DFT results

Within r²SCAN+rVV10, 1T-NbTe2 is found to have a V/N of 27.2 Å³/atom. When NbTe2 (C2/m) is measured, the volume is 26.20 Å³/atom (diffraction).

Within DFT-r2SCAN, neutral Va_O in Sr2IrO4 in Pbam is found to have a change in net magnetic moment per vacancy of 0.01 μB.

Within DFT-r2SCAN, Sr9Ca17PbO27 in R3m is found to have a shear modulus of 70 GPa and a Young's modulus of 171 GPa.

Sr3Al2O6 in P21 was studied in r²SCAN+rVV10, where its bulk modulus K equals 78 GPa.